Simulation summary

In2Ni4Rh2BC [I4/mmm, No. 139]; r²SCAN+rVV10; calculated band gap 0.0 eV
MgTe [R-3m], +1% biaxial strain in the (0001) plane; HSE06+D3(BJ); calculated band gap 2.4 eV [measured: unstrained MgTe (F-43m): band gap 3.5 eV (quoted in the Experimental column of Table 1)]
RuTiK2O6 [Amm2, No. 38]; DFT-HSE06; calculated band gap 0.0 eV
MnTiF6 (manganese fluorotitanate) [Fm-3m, No. 225]; DFT-HSE06; calculated band gap 4.0 eV
BiBaRb [P6_3/mmc, No. 194]; DFT-HSE06; calculated band gap 0.4 eV
Al3CoTi2 [R-3m, No. 166]; TM; calculated band gap 0.0 eV
Mo2HfSi6 [C222, No. 21]; HSEsol; calculated band gap 0.0 eV
SnTiScN [P-3m1, No. 164]; DFT-HSE06; calculated band gap 0.0 eV
Al2Cu [C2/m]; DFT-HSE06; calculated band gap 0.0 eV [measured: Al2Cu (Al2Cu type, I4/mcm): band gap 0 eV (a metal, no gap)]
ScAgSO5 [C2/c, No. 15]; DD-RSH-CAM; calculated band gap 6.2 eV
SnHf2Pb3O9 [P3m1, No. 156], at the lattice parameters of Pb3Hf2TiO9; DFT-HSE06; calculated band gap 4.1 eV
rhombohedral barium metatitanate [R3m, No. 160], +0.5% strain applied along the [11-20] axis; evGW0@r²SCAN; calculated band gap 4.3 eV [measured: BaTiO3 (P4mm): band gap 3.2 eV (undoped)]